First-principles data

A Zn-for-Ga substitution (Zn_Ga) in Ca2 Ga1 Mg3 in R-3m, #166 (1 in 4) was studied in r²SCAN, where its lattice constant a equals 6.017 Å, its lattice parameter c equals 14.78 Å, its mean distance between the dopant and its 6 nearest neighbours equals 3.006 Å and its volume change per atom equals 0.144 %. A Ga-for-Ge substitution (Ga_Ge) (site 3 of 6) in Ge6 Se3 Sn2 Te5 in Pm, #6 (16.7% Ga) was studied in r²SCAN, where its lattice constant a equals 4.389 Å, its b equals 4.136 Å, its lattice parameter c equals 24.52 Å, its mean distance between the dopant and its 6 nearest neighbours equals 3.033 Å and its volume change per atom equals -1.374 %. Within r²SCAN, a Rh-for-Ni substitution (Rh_Ni) in B2 nickel monoaluminide (1 in 16) is found to have a lattice constant a of 2.873 Å, a mean distance between the dopant and its 8 nearest neighbours of 2.529 Å and a volume change per atom of 0.931 %. Within r²SCAN, Au3 Ga4 La2 Mg1 in P-4m2, #115 is found to have a lattice constant a of 4.380 Å and a lattice parameter c of 11.01 Å. Mg substituting for In in Au6In in P4/mmm (1 in 4) was studied in r²SCAN, where its lattice constant a equals 4.038 Å, its lattice parameter c equals 8.252 Å, its mean distance between the dopant and its 12 nearest neighbours equals 2.901 Å and its volume change per atom equals -0.695 %. Within r²SCAN, Pt substituting for Ni in NbIrNiZn in I-4m2 (1 in 8) is found to have a lattice constant a of 3.913 Å, a lattice parameter c of 7.350 Å, a mean distance between the dopant and its 12 nearest neighbours of 2.746 Å and a volume change per atom of 1.103 %. Within r²SCAN, Ag1 Cs1 Rb1 Sb1 in P2_1/m, #11 is found to have a lattice constant a of 6.760 Å, a b of 6.645 Å and a lattice parameter c of 7.467 Å. Within r²SCAN, Cd4 Se5 Sn1 in C2/m, #12 is found to have a lattice constant a of 7.049 Å, a b of 4.067 Å and a lattice parameter c of 16.75 Å. Within r²SCAN, a Ge-for-Si substitution (Ge_Si) (site 3 of 3) in Si3 Ti13 in Pmm2, #25 (1 in 6) is found to have a lattice constant a of 4.542 Å, a b of 5.813 Å, a lattice parameter c of 9.679 Å, a mean distance between the dopant and its 12 nearest neighbours of 2.834 Å and a volume change per atom of 0.405 %. A La-for-Y substitution (La_Y) in double perovskite Ba2YMoO6 (1 in 4) was studied in r²SCAN, where its lattice constant a equals 8.454 Å, its mean distance between the dopant and its 6 nearest neighbours equals 2.313 Å and its volume change per atom equals 2.239 %. Within r²SCAN, Ga substituting for Cu (site 1 of 2) in kesterite Cu2ZnSnSe4 in I-4 (1 in 8) is found to have a lattice constant a of 5.748 Å, a lattice parameter c of 11.46 Å, a mean distance between the dopant and its 4 nearest neighbours of 2.457 Å and a volume change per atom of 2.438 %. Within r²SCAN, a Ga-for-Si substitution (Ga_Si) (site 4 of 5) in C6 Mo1 Si5 in P3m1, #156 (1 in 20) is found to have a lattice constant a of 3.101 Å, a lattice parameter c of 15.62 Å, a mean distance between the dopant and its 4 nearest neighbours of 1.990 Å and a volume change per atom of 0.806 %. Within r²SCAN+D3(BJ), Ca2Al2Se5 in P-3m1 is found to have a lattice constant a of 3.999 Å and a lattice parameter c of 16.66 Å. Within GGA-PBEsol, a Hf-for-Nb substitution (Hf_Nb) in niobium tetratelluride in C2/c, #15 (1 in 6) is found to have a lattice constant a of 9.203 Å, a b of 9.217 Å, a lattice parameter c of 6.806 Å, a mean distance between the dopant and its 8 nearest neighbours of 2.924 Å and a volume change per atom of 0.773 %. lithium tantalate in P-1, #2 was studied in HSE, where its lattice constant a equals 5.091 Å, its b equals 5.202 Å and its lattice parameter c equals 5.308 Å. Within r²SCAN, CaY2Au3 in P4/mmm is found to have a lattice constant a of 3.590 Å and a lattice parameter c of 10.84 Å. A Hf-for-Sc substitution (Hf_Sc) in Co2 Sc1 Sn1 in Fm-3m, #225 (1 in 8) was studied in GGA-PBEsol, where its lattice constant a equals 6.125 Å, its mean distance between the dopant and its 8 nearest neighbours equals 2.629 Å and its volume change per atom equals 0.330 %. Li2H6PtO6 in P-3 was studied in r²SCAN+D3(BJ), where its lattice constant a equals 5.294 Å and its lattice parameter c equals 4.411 Å. Measurements on Li2H6PtO6 (P-3) find a = 5.341 Å. A Ta-for-Hf substitution (Ta_Hf) (6-fold site) in Ti2Ni-type Hf2Rh (1 in 16) was studied in r²SCAN, where its lattice constant a equals 12.27 Å, its mean distance between the dopant and its 6 nearest neighbours equals 2.699 Å and its volume change per atom equals -0.864 %. A W-for-Mo substitution (W_Mo) (site 2 of 4) in C3 Mo4 N5 Ti4 in P3m1, #156 (8.33% W) was studied in r²SCAN, where its lattice constant a equals 2.923 Å, its lattice parameter c equals 21.85 Å, its mean distance between the dopant and its 6 nearest neighbours equals 2.196 Å and its volume change per atom equals -0.003 %. Within r²SCAN, a Bi-for-Zn substitution (Bi_Zn) (site 3 of 5) in Cd3 S5 Se3 Zn5 in Pm, #6 (1 in 10) is found to have a lattice constant a of 7.045 Å, a b of 4.063 Å, a lattice parameter c of 13.45 Å, a mean distance between the dopant and its 4 nearest neighbours of 2.791 Å and a volume change per atom of 3.748 %. Cd1 Cl1 Sb1 Te2 in C2/m, #12 was studied in HSE, where its lattice constant a equals 14.64 Å, its b equals 4.194 Å, its lattice parameter c equals 10.56 Å, its density equals 5.393 g/cc, its average distance from each atom to its closest neighbor equals 2.807 Å and its conventional unit-cell parameter β equals 94.66 degrees. Within r²SCAN, Br2 Cl4 Cs2 Sn1 in I4/mmm, #139 is found to have a lattice constant a of 7.617 Å and a lattice parameter c of 10.44 Å. Within r²SCAN, a Ni-for-Ag substitution (Ni_Ag) (site 1 of 3) in Ag5 Au2 Pd1 in Pbam, #55 (5% Ni) is found to have a lattice constant a of 5.753 Å, a b of 11.47 Å, a lattice parameter c of 4.066 Å, a mean distance between the dopant and its 12 nearest neighbours of 2.824 Å and a volume change per atom of -1.238 %.